Calculated properties

Calculations on the (001) surface of CaRu2As2 [I4/mmm] with r2SCAN+rVV10 yield a surface energy γ of 0.95 J/m².

With the RPA on the volume (on r2SCAN's orbitals), we obtain for ThB4 [P4/mbm] a RPA equilibrium volume of 10.77 Å³ per atom. Measurements on it find a volume of 10.83 Å³/atom (diffraction).

Calculations on the (131) surface of Hf6N5 [C2/m] with r2SCAN yield a surface energy γ of 1.63 J/m².

Calculations on Mn2Co3Si [Cmmm] with r2SCAN+DMFT at 600 K with a fixed double counting, paramagnetic yield a DMFT bandgap Eg in the PM phase of 0.0 eV, a maximum instantaneous local moment along a single axis (DMFT) of 3.60 μB and a maximum single-axis long-lived local moment of the paramagnetic phase from DMFT of 3.41 μB.

Calculations on C2H6TeSBr4 [P-1] with r2SCAN+rVV10 yield a bulk modulus B0 of 11 GPa.

With r2SCAN+rVV10, we obtain for Ag2HgGeSe3S [Pmn21] a D_calc of 6.27 g/cm³, a decomposition energy (negative if stable) of 14 meV per atom and an atomization energy per atom of 3.03 eV atom⁻¹.

Calculations on the (111) surface of Fe2Be [I4/mcm] with r2SCAN yield a work function of 4.35 eV.

Calculations on K2NaSb [P63/mmc] with r2SCAN yield a formation energy from the elements of -0.59 eV atom⁻¹.

With r2SCAN, we obtain for Ti4Ir3 [P-1] a total magnetic moment per atom of 0.00 μB/atom.

With r2SCAN, we obtain for CrSi [P213] a calculated electronic band gap of 0.00 eV. In experiments on CrSi (P213), the band gap is 0 eV (metallic, no gap).

Calculations on SrCa(O2)2 [C2/m] with r2SCAN yield a modulus of rigidity of 25.3 GPa and a Young's modulus (Y) of 69.5 GPa.

Calculations on the (110) surface of orthorhombic Fe3B [Pnma] with r2SCAN yield a work function of 4.61 eV.

With AFQMC on cohesion (with the RPA's size correction), we obtain for KPN2 [I-42d] an atomisation energy per atom calculated with AFQMC of 4.182 eV atom⁻¹ and a correlation share of E_coh of 52 %.

With an optimally tuned hybrid (PBE-based, with a spin-orbit correction), we obtain for ZnAl2GeN4 [I-42m] a calculated Eg,dir − Eg,fund (OT hybrid functional) of 0.00 eV.

With an optimally tuned hybrid (PBE-based, with a spin-orbit correction), we obtain for Cd2TeSe [P-4m2] a calculated Eg,dir − Eg,fund (OT hybrid functional) of 0.00 eV.

Calculations on Ti15VO24 [P1] with r2SCAN+U (remark: the magnetic order is undecided) yield a largest site-resolved magnetic moment of 2.04 μB, a volume magnetization μ0M of 0.00 T and an energy advantage of parallel spin alignment over the best alternative arrangement of -5 meV per magnetic atom.

Calculations on SrZrO3 [Pnma] with G₀W₀@r2SCAN (with r2SCAN's spin-orbit coupling added) yield a calculated smallest direct gap from G0W0 with spin-orbit coupling of 5.95 eV and a calculated energy difference between the lowest direct and fundamental quasiparticle gaps (G₀W₀ including spin–orbit coupling) of 0.03 eV.

Calculations on BaCaGe [Pnma] with r2SCAN yield a formation energy from the elements of -0.72 eV atom⁻¹.

With the RPA on formation and cohesion (on r2SCAN's orbitals), we obtain for ZrTi3As2 [I4mm] (remark: from hcp Zr, hcp Ti and grey As) an E_f (RPA) of -0.94 eV atom⁻¹.

With the RPA on the spins' coupling (on r2SCAN+U's orbitals), we obtain for MnFeSiO4 [Pnma] an E_AFM − EFM (RPA) of -21 meV per magnetic atom.

Calculations on the (132) surface of Mn6Co5Ga [Cmmm] with r2SCAN yield a surface energy γ of 2.15 J/m².

With r2SCAN, we obtain for V4Mo3Al [R3m] a modulus of rigidity of 73 GPa and a Young's modulus (Y) of 194 GPa.

Calculations on the (10-12) surface of Ca2VO3 [P-3m1] with r2SCAN yield an ionization potential of 1.54 eV.

With r2SCAN+U, we obtain for SrTi2O5 [Cmcm] a total magnetic moment per atom of 0.00 μB/atom.

Calculations on Li11Mn12(BO3)12 [P1] with r2SCAN+U yield a D_calc of 3.32 g/cm³ and a decomposition energy (negative if stable) of 18 meV per atom.

Calculations on ScHf4NbSi4 [P4/m] with r2SCAN yield a formation energy from the elements of -0.82 eV atom⁻¹.

Calculations on K2GeSe3 [P-1] with r2SCAN yield a cell volume per atom of 31.9 Å³ per atom.

With r2SCAN, we obtain for CaMoO4 [F-43m] a total magnetic moment per atom of 0.00 μB/atom.

Calculations on sulvanite-type Cu3VTe4 [P-43m] with r2SCAN+rVV10 yield a total magnetic moment per atom of 0.00 μB/atom.

With HSE06, we obtain for Au2GaAlS4 [I-4] a cell volume per atom of 21.1 Å³ per atom.

With HSE06, we obtain for TaVO4 [Cmmm] a formation energy from the elements of -2.87 eV atom⁻¹.

Calculations on CoOs3 [P-6m2] with PBEsol+DMFT at 600 K with a fixed double counting yield a magnetic-ion contribution to the states at the poorer edge of the DMFT gap (0 if there is no gap or a wide band sets it) of 0.00 %.